Calculated properties

[revTPSS] Hf2MoIn [No. 123]: energy of formation = -0.3 eV per atom
[AM05] NiSn [No. 12]: density of states within about 0.2 eV of the Fermi level = 0.355 states/eV per atom
[HSE06] Nb2IrCo [No. 166] (remark: doubtful: the cell isn't fully relaxed): density of states within about 0.4 eV of the Fermi level = 0.682 states/eV per atom, spin polarisation near the Fermi level = -1.71 %, largest spin moment on one atom = 1.968 μB
[r2SCAN] LaFeO3 [R-3c], spins parallel (remark: doubtful): volume = 12 Å³ per atom [experiment: LaFeO3 (Pnma): volume 12.10 Å³/atom (50 K, diffraction)]